Formula & Space group & Case & Method & Remark & Volume [Å³ per atom] & experimental value \\
\hline
Ta₂Si & #140 & +2.4% uniaxial strain along [100] & HISS & - & 16 & - \\
Mn₃Co₂O₈ & #186 & - & PBEsol & not the ground state & 9 & Mn3Co2O8 (Pmn21): volume = 10.16 Å³/atom (diffraction) \\
CdCN₂ & #122 & +1.5% biaxial strain in the (100) plane & r²SCAN & - & 17 & unstrained CdCN2 (R-3m): volume = 13.10 Å³/atom (diffraction) \\
BiBaSbO₆ & #149 & - & MACE-MPA-0 (machine-learned potential) & - & 17 & - \\